Within r2SCAN, Rh2BiSbS2 (P21) (4 + 4 superlattice) is found to have a V/N of 19 Å³ per atom.

ordered PtPdSi$_{0.5}$Ge$_{0.5}$ (P4/nmm) (2:2 superlattice) was studied in PBEsol, where its V/N equals 15 Å³ per atom.

PtTaSe$_{3}$Te (P3m1) was studied in r2SCAN+D3(BJ), where its V/N equals 23 Å³ per atom.

Within MACE-MPA-0 (machine-learned potential), FeSrO$_{2}$ (Cmcm) is found to have a V/N of 16 Å³ per atom. When FeSrO2 (P4/mmm) is measured, the volume is 13.84 Å³/atom (diffraction).

Na2SrS2 (P-3m1) was studied in r2SCAN, where its V/N equals 25 Å³ per atom.

Within PET-OMAD-S (machine-learned potential), AlZnY$_{2}$ (P4/mmm) is found to have a V/N of 22 Å³ per atom.

HfZrTiRuN4 (P2/m) (1 + 1 superlattice) was studied in PET-MAD-S 1.6 (machine-learned potential), where its V/N equals 11 Å³ per atom.

ZnMgSi (Pmmn) (2:2 superlattice) was studied in PET-OMat-S (machine-learned potential), where its V/N equals 19 Å³ per atom.

Within MACE-MPA-0 (machine-learned potential), SnAuU (P6$_{3}$/mmc) is found to have a V/N of 22 Å³ per atom.

CuRhTa (I4mm) was studied in r2SCAN, where its V/N equals 15 Å³ per atom.

Within PBEsol, ErPS4 (I41/amd) is found to have a V/N of 23 Å³ per atom. Measurements on ErPS4 (I41/acd) find a volume of 22.22 Å³/atom (diffraction).

AgRuMg$_{2}$ (P4/mmm) was studied in HSE12s, where its V/N equals 16 Å³ per atom.

Co6NiPt (P4/mmm) (2 + 2 superlattice) was studied in MACE-MPA-0 (machine-learned potential), where its V/N equals 12 Å³ per atom.

Within PBEsol, Pd$_{4}$W (I4/m) is found to have a V/N of 15 Å³ per atom.

Ni$_{2}$TiGe$_{2}$ (I4/mmm) was studied in PBEsol, where its V/N equals 14 Å³ per atom.

Ni$_{2}$C (P6$_{3}$/mmc) was studied in r2SCAN, where its V/N equals 9 Å³ per atom.